{"formula": "chalcopyrite LGSe", "case": "silver incorporated on the lithium sublattice, 1 out of 8", "xc": "HSE06@PBE", "calculated widest gap near the Fermi level [eV]": 2.805, "calculated gap between filled and empty levels [eV]": 2.805, "expt.": "undoped LiGaSe2 (I-42d): band gap 3.3 eV (powder, diffuse reflectance)"}
{"formula": "rhombohedral Cs2TiCl3Br3(11-20) surface", "sg": "R3m", "case": "11.1-Å-thick slab", "xc": "HSE", "ionization potential [eV]": 7.29}
{"formula": "orthorhombic PbSrNb2O6", "sg": "Cmmm", "xc": "r²SCAN", "lattice constant a [Å]": 5.726, "lattice constant b [Å]": 5.729, "lattice constant c [Å]": 8.090}
{"formula": "orthorhombic Bi2Se3", "sg": "Pnma", "case": "sheet, 2 layers", "xc": "r2SCAN+D4", "calculated smallest direct gap [eV]": 1.380, "expt.": "Bi2Se3 (tetradymite-type layered, R-3m): optical gap 0.52 eV (few layers, film, 6 layers, optical absorption)"}
{"formula": "tetragonal Hf2TaC3", "sg": "I4/mmm", "xc": "GGA-PBEsol", "density of states within about 0.2 eV of the Fermi level [states/eV per atom]": 0.220}
{"formula": "tetragonal ordered Si0.5Ge2.5N4", "sg": "I-4", "xc": "r²SCAN", "volume [Å³ per atom]": 11.0}
{"formula": "In2Te5", "sg": "I4/m", "case": "(100) surface, 12.0 Å film", "xc": "HSE", "ionization potential [eV]": 5.88}
{"formula": "tetragonal CsPb2Br5", "sg": "I4/mcm", "case": "neutral cesium vacancy, 32-atom simulation cell", "xc": "LDA", "mean outward shift of the defect site's first shell of neighbours [Å]": 0.033, "largest shift of a host atom [Å]": 0.079}
{"formula": "rhombohedral ordered Al1.5Ga0.5O3", "sg": "R3", "case": "neutral hydrogen interstitial, 40-atom supercell, referenced to the pure elements", "xc": "r²SCAN", "remark": "doubtful: it includes the strain energy of another functional's geometry", "formation energy [eV]": 3.99}
{"formula": "monoclinic aluminum selenide (Al2Se3)", "sg": "Cc", "case": "neutral selenium vacancy (site 2 of 3), 30-atom simulation cell", "xc": "GGA-PBEsol", "mean outward shift of the defect site's first shell of neighbours [Å]": -0.021, "largest shift of a host atom [Å]": 1.196}
{"formula": "orthorhombic CoNiPtSi6", "sg": "Imm2", "xc": "GGA-PBEsol", "volume [Å³ per atom]": 13.7}
{"formula": "monoclinic W2Mo3S3Se7", "sg": "Cm", "case": "two-dimensional crystal, number of layers: 2", "xc": "optB88-vdW", "remark": "doubtful", "electron affinity [eV]": 4.28}